Calculations on tetragonal AuZnAl4 (I41/amd) with SevenNet-0 (machine-learned potential) yield a modulus of rigidity (Hill average) of 19.09 GPa, a Hill Young's modulus EH of 53.47 GPa, an elastic stiffness coefficient c11 of 108.1 GPa, an elastic stiffness coefficient c12 of 80.80 GPa, an elastic stiffness coefficient c13 of 81.26 GPa and an elastic stiffness coefficient c33 of 105.1 GPa.

Calculations on tetragonal SrRuRhSi2 (I-4m2) with MS2 yield a mean atomic volume of 18 Å3/atom.

With r2SCAN, we obtain for trigonal Hg2Zn4S3Se3 (P3m1) ([0001] axis strained uniaxially by -2%) a mean atomic volume of 23 Å3/atom.

Calculations on cubic KNaSe (F-43m) with PBEsol+D3(BJ) yield a mean atomic volume of 30 Å3/atom. In the lab, KNaSe (Pnma) shows a volume of 28.00 Å³/atom (diffraction).

Calculations on monoclinic K2NaInBr4 (P2/m) with SevenNet-l3i5 (machine-learned potential) yield a compression modulus of 16 GPa.

With HISS, we obtain for monoclinic GeSbAs2 (Cm) a theoretical band gap of 0.0 eV.

With r²SCAN+SOC, we obtain for orthorhombic MgCdInBi (Pmmm) a mean atomic volume of 26 Å3/atom.

With r2SCAN, we obtain for IrPdCuGa (F-43m) a mean atomic volume of 13 Å3/atom.

With WC, we obtain for orthorhombic CaMgAu2Zn (F222) a mean density of states in a window of roughly ±0.4 eV centred on EF of 0.422 states/eV per atom.

With MACE-MPA-0 (machine-learned potential), we obtain for tetragonal LaRhNiP2 (I-4m2) a formation energy from the elements of -1.0 eV atom⁻¹.

With PBEsol, we obtain for monoclinic Pb3Se4 (C2/m) (lattice parameters set to Sn3Se4 values) a mean density of states in a window of roughly ±0.2 eV centred on EF of 0.436 states/eV per atom.

With r2SCAN, we obtain for trigonal VInAsF6 (P3) (lattice parameters set to VInSbF6 values) a wavenumber of the lowest-lying optical phonon at the Brillouin zone centre (negative if imaginary) of 78.27 1/cm.

Calculations on rhombohedral SrNiAuZn (R3m) with LDA yield a mean atomic volume of 20 Å3/atom.

With r2SCAN, we obtain for tetragonal Mg4IrCu (I422) (external pressure of 5 GPa) a cell parameter a of 6.205 angstrom, a cell length c of 5.274 angstrom, a calculated density of 5.773 g/cm3, an average nearest-neighbor distance of 2.643 angstrom, a shortest Mg–neighbor distance in the first coordination shell of 2.647 angstrom and a distance from Mg to its farthest first-shell neighbor of 3.403 angstrom.

With TM, we obtain for orthorhombic Ti2NbRhAl4 (Pmmm) a mean density of states in a window of roughly ±0.2 eV centred on EF of 0.687 states/eV per atom.

With LDA, we obtain for KAgC2 (P4/mmm) (-1.5% biaxial strain in the (110) plane) an E_strain of 7.031 meV per atom and a mean in-plane stress σ∥ (positive = tensile) of -3.416 GPa.